SOGGA gives an Os dopant on a Fe site (Os_Fe) in rhombohedral Co7 Fe2 Sc3 [R-3m] (1 out of 6) (remark: doubtful: it includes the strain energy of another functional's geometry) a substitution energy of 0.31 eV.
r2SCAN gives an In dopant on a Zn site (In_Zn) in monoclinic Mg1 O6 Si2 Zn1 [C2/c] (1 out of 4) a net spin moment of the cell of 1 μB and a largest spin moment on one atom of 0.245 μB.
HSE06 gives a neutral vacant In site (Va_In) (site 4 of 6) in monoclinic Al1 Ga1 In6 N8 [Pm] (32 atoms per supercell) a calculated widest gap near the Fermi level of 1.097 eV, a calculated gap between filled and empty levels of 1.097 eV, a net spin moment of the cell of 3 μB and a largest spin moment on one atom of 0.724 μB.
r2SCAN+SOC predicts that a (10-10)-oriented hexagonal Mg3 Pd2 Ru1 Sn3 surface [P-62m] (13.1-Å-thick slab) (remark: doubtful: it includes the strain energy of another functional's geometry) has a surface energy of 1.11 J/m2.
LDA gives the (110) surface of Sr2Zr3O8 [C2/m] (5.6 Å film) (remark: doubtful: it includes the strain energy of another functional's geometry) a surface energy of 1.26 J/m2.
PBEsol predicts that monoclinic Cd1 Se1 Te1 Zn1 [Cm] has a volume of 28.1 Å³/atom.
PBEsol gives a neutral vacant N site (Va_N) (next to 3 Sc and 1 Sn) in monoclinic N4 Sc2 Sn1 Zn1 [Pm] (32-atom host supercell, chemical potentials taken from the elemental phases) a formation energy of 2.73 eV.
HSE06 gives the (010) surface of Ba3Au4 [Immm] (11.7 Å film) a calculated band gap of 0.00 eV.
r2SCAN gives a Ca dopant on an Ag site (Ca_Ag) in monoclinic Ag2 Cu1 Fr1 Se2 [C2/m] (1 out of 8) a lattice constant a of 9.510 Å, a lattice constant b of 6.097 Å, a lattice constant c of 7.172 Å, a mean distance from the doped site to its 6 nearest neighbours of 2.996 Å and a change in volume per atom of 2.909 %.
PBEsol gives rhombohedral Al1 Br6 Ti1 [R-3] a net magnetic moment of 0.12 μB/atom.
r2SCAN+SOC predicts that a neutral Nb interstitial in Ti2TaNbC2 [P3m1] (48-atom cell, from the pure elements) (remark: doubtful: it includes the strain energy of another functional's geometry) has a formation energy of 3.59 eV.
PBEsol predicts that a (11-20)-oriented rhombohedral Al1 P1 S1 Zn1 surface [R3m] (5.7-Å-thick slab) has an ionization energy of 5.74 eV.
r2SCAN+rVV10 gives Sb substituting for Pb (site 7 of 9) in Pb5Ge3O11 [P3] (1 in 15) a net spin moment of the cell of 1 μB and a largest spin moment on one atom of 0.023 μB.
r2SCAN+SOC gives a (110)-oriented tetragonal Ba3 N2 O1 Zn1 surface [P4/mmm] (14.4-Å-thick slab) a surface energy of 0.41 J/m2.
r2SCAN gives an Ag dopant on a Pt site (Ag_Pt) (site 3 of 3) in trigonal Pt3 Si5 Ti1 V1 [P3m1] (1 out of 9) a substitution energy of 2.68 eV.
r2SCAN predicts that orthorhombic Ca2 Mg1 S1 Te2 [Immm] has a hole mass (harmonic mean over directions) of 0.646 m_e and a median energy of the optical transitions of 5.540 eV.
PBEsol predicts that a (10-10)-oriented hexagonal Co1 Ga3 Zr2 surface [P63/mmc] (4.5-Å-thick slab) has a net magnetic moment of 0.18 μB/atom.
HSE06 gives a (100)-oriented tetragonal C1 Hf3 N2 Nb1 surface [I4mm] (11.2-Å-thick slab) a calculated band gap of 0.00 eV.
HISS+SOC predicts that orthorhombic CaGeO3 perovskite has a calculated widest gap near the Fermi level of 5.087 eV and a calculated gap between filled and empty levels of 5.087 eV.
v2-sregTM predicts that a neutral vacant As site (Va_As) in tetragonal As2 Ba2 Mn1 O2 Zn2 [I4/mmm] (36 atoms per supercell) has a density of states within about 0.4 eV of the Fermi level of 0.158 states/eV per atom, a net spin moment of the cell of 17.64 μB and a largest spin moment on one atom of 4.266 μB.
MACE-MPA-0 (machine-learned potential) gives rhombohedral O3 Sr1 V1 [R-3m] a volume of 12.1 Å³/atom. When O3 Sr1 V1 (Pm-3m) is measured, the volume is 11.32 Å³/atom (diffraction).
optB88-vdW gives a (001)-oriented tetragonal Ba1 Ge2 In4 surface [P42/mnm] (11.2-Å-thick slab) a density of states within about 0.2 eV of the Fermi level of 0.473 states/eV per atom.
SG4 gives a neutral Se vacancy in Pd7AgSe2 [I4/mmm] (30-atom cell, from the pure elements) (remark: doubtful: it includes the strain energy of another functional's geometry) a formation energy of 2.23 eV.
r2SCAN predicts that rhombohedral S8 Sr1 W6 [R-3] (remark: doubtful: the cell's symmetry or starting geometry may have kept it from a lower structure) has a lattice constant a of 9.299 Å and a lattice constant c of 11.60 Å.